Cu/Rh(111) at 190 °C and 10000 Pa was studied in RPBE, where its energy change of the most favourable swap with the second atomic layer equals 0.36 eV and its E$_a$(O + H) equals 1.21 eV. thortveitite-type Cd$_2$As$_2$O$_7$ was studied in r2SCAN, where its net magnetization equals 0.0 Bohr magnetons per atom. Within r2SCAN, Tl$_3$ZnF$_5$ in No. 1 is found to have a theoretical smallest direct gap of 3.73 eV. Within HSE06+D3, NbOF3 in Imm2 is found to have a net magnetization of 0.0 Bohr magnetons per atom. Within GW (G0W0@r²SCAN), Na$_2$HfO$_3$ in No. 12 is found to have a theoretical band-gap energy of 7.3 eV. Within r2SCAN, Li$_3$SbO$_4$ in No. 13 is found to have a cell volume per atom of 9 Å3/atom. In experiments on it, the volume is 9.49 Å³/atom (293 K, diffraction). Within r2SCAN, Ba2CuO2Cl in R-3m is found to have a mass per unit volume of 4.48 g/cm3, a decomposition energy (negative if stable) of -39 meV atom⁻¹ and a cohesion energy of 4.85 eV/atom. Within PBE, a (101)-oriented surface of ThNi$_2$Si$_2$ in No. 139 (NSP calculation) is found to have a work function Φ of 4.7 eV. Within PBE with harmonic transition-state theory and trapping, H in Ti-doped Mo (3000 ppm Ti, 60 °C, −0.8 GPa) (remark: positive pressure is hydrostatic tension) is found to have a log₁₀ Φ (Φ in mol·m⁻¹·s⁻¹·Pa^−0.5) of -18.67. TaNi$_6$Sn in No. 25 was studied in r2SCAN, where its net magnetization equals 0.0 Bohr magnetons per atom. PbErBiO$_4$ in No. 84 was studied in r2SCAN, where its mass per unit volume equals 8.01 g/cm3 and its decomposition energy (negative if stable) equals 19 meV atom⁻¹. Within r2SCAN, ZnBeAlF$_7$ in No. 11 is found to have a formation energy per atom of -3.3 eV/atom. Within r²SCAN+rVV10, RbBaSrPt in No. 156 is found to have a cell volume per atom of 51 Å3/atom. Within HSE06+D3, TlOBr in Pmmn is found to have a net magnetization of 0.0 Bohr magnetons per atom. Within r2SCAN, NaGdO$_2$ in No. 141 is found to have a cell volume per atom of 14 Å3/atom. Experimentally, it has a volume of 14.28 Å³/atom (diffraction). LiAlS$_2$ in No. 156 was studied in r²SCAN+rVV10, where its theoretical band-gap energy equals 2.2 eV.